Computed values

At the BEEF-vdW level, In6AlSb7 in R3m, #160 (-1.5% uniaxial strain along [1-100]) shows a volume of 36.1 Å³/atom.

According to r2SCAN, NiRuF6 in P312, #149 has a volume of 11.6 Å³/atom.

According to r2SCAN+SOC, BaSrAu3Ge4As in Pmm2, #25 has a volume of 22.3 Å³/atom.

According to rVV10, TiVMn2S8 in P1, #1 has a volume of 18.4 Å³/atom.

According to HSE06, V10Cr in C2/m (remark: doubtful: it relaxed to a cell whose proportions differ from the given one's by over 8%) has a volume of 12.9 Å³/atom.

According to MACE-MPA-0 (machine-learned potential), In5GaP4Sb2 in Pmm2, #25 (+1.6% biaxial strain in the (010) plane) has a volume of 29.0 Å³/atom.

At the r2SCAN level, Er3PbB in Pm-3m, #221 shows a volume of 24.6 Å³/atom.

According to mBEEF, MoAlO2 in R-3m, #166 (at 16 GPa) has a volume of 10.2 Å³/atom.

At the PBEsol level, YZn2Sn2 in P4/nmm, #129 shows a volume of 22.0 Å³/atom.

According to PBEsol, ScTiIr2 in P4/mmm, #123 has a volume of 15.5 Å³/atom.

According to PET-MAD-S 1.6 (machine-learned potential), HfPd2Cu in P4/mmm has a volume of 15.2 Å³/atom.

At the PBEsol level, Si2N2O in Cmc21, #36 shows a volume of 12.0 Å³/atom. Experimentally, it has a volume of 11.81 Å³/atom (diffraction).